First-principles data

CuSbSe2 (P3m1, trigonal); TPSS (remark: doubtful: it includes the strain energy of another functional's geometry); formation energy per atom 0.04 eV/atom; vs observed: CuSbSe2 (Pnma): formation enthalpy = -98.49 kJ/mol (powder, 298 K, EMF)
HfSn3O8 (C2/m, monoclinic), (001) in-plane biaxial strain of +1.6%; SevenNet-l3i5 (machine-learned potential); ΔE vs. the undeformed cell 4.869 meV atom⁻¹; mean biaxial stress (tension positive) 3.842 GPa
In4Se3S (P3m1); GW (G0W0 from PBE); computed energy band gap 0.96 eV
MgZn2O3 (Cmc2_1, orthorhombic); DFT (PBEsol); formation energy per atom -1.90 eV/atom
Sr2HfNbO6 (P4/mmm, tetragonal); DFT (PBEsol); a 4.053 Å; cell parameter along the c axis 8.133 Å; mass density 6.744 g cm⁻³; mean nearest-neighbor separation 2.190 Å
Cu3Al2 (C2/m), +1% biaxial strain in the (001) plane; DFT (PBEsol); mean atomic volume 12.8 Å3/atom
MnFePtNi5 (Immm); DFT (PBE); mean atomic volume 12.0 Å3/atom
Cd3HgSe2Te2 (Pmm2, orthorhombic); DFT (LDA); compression modulus 51 GPa
K3V2SbO6 (C2/m, monoclinic); PBE+U; a 5.649 Å; cell length b 9.776 Å; cell parameter along the c axis 6.353 Å; conventional-cell β 107.2 degrees
Sr2SnNbO6 (P4/mmm, tetragonal), under 9 GPa; DFT (PBEsol); N(E) within ~0.2 eV of EF 0.315 states/eV per atom
Mg2ZnO3 (P-3m1, trigonal), (11-20) in-plane biaxial strain of +1%; WC; harmonic mean of the directional hole effective masses 1.067 m0
Ni3Au3Sn2 (Amm2); PET-OMat-S (machine-learned potential) (remark: doubtful: it relaxed to a cell whose proportions differ from the given one's by over 8%); lowest zone-centre optic mode frequency (negative when imaginary) 15.10 cm^-1
YB6 (Pm-3m); DFT (PBEsol) (remark: doubtful); Voigt–Reuss–Hill shear modulus 80.44 GPa; elastic stiffness c44 34.50 GPa; Poisson's ratio νH in the Hill approximation 0.303; isotropic aggregate VP 8.690 km s⁻¹; polycrystalline transverse sound velocity 4.618 km s⁻¹; ΘD (elastic) 721.1 K; vs observed: Debye temperature = 570 K (diffraction, x-ray)
GeSi4C (P3m1), +2% biaxial strain in the (0001) plane, other dimensions held; DFT (PBEsol); N(E) within ~0.2 eV of EF 0.120 states/eV per atom; mean biaxial stress (tension positive) 3.975 GPa
BaTlSiH (P3m1, trigonal); DFT (PBEsol); mass density 6.649 g cm⁻³; mean nearest-neighbor separation 2.369 Å; a 4.516 Å; cell parameter along the c axis 5.244 Å
CdHg3Te4 (P-4m2, tetragonal); r2SCAN+D3(BJ)-ATM; formation energy per atom -0.26 eV/atom